VMo<sub>8</sub> (I4/mmm, tetragonal) / PBEsol / atomic volume: 15.1 Å^3/atom
Cr<sub>2</sub>ZrS<sub>4</sub> (C2/m, monoclinic), non-spin-polarized / LDA / calculated bandgap energy: 0.00 eV
SrCuO<sub>2</sub> (Cmcm, orthorhombic) / r2SCAN / a-axis length: 3.598 Å / cell length b: 16.20 Å / unit-cell edge length c: 3.930 Å / mass per unit volume: 5.310 g/cm^3 / average nearest-neighbor distance: 2.043 Å / shortest Cu–neighbor distance in the first coordination shell: 1.893 Å [measured: a = 3.574, b = 16.332, c = 3.911 Å (orthorhombic, zigzag Cu-O chains, powder X-ray diffraction, on the paper's own axes), density 5.32 g/cm³ (single crystal, X-ray density)]
Cs<sub>2</sub>YScSe<sub>4</sub> (P-3m1, trigonal) / DD-r²SCANH / calculated bandgap energy: 2.92 eV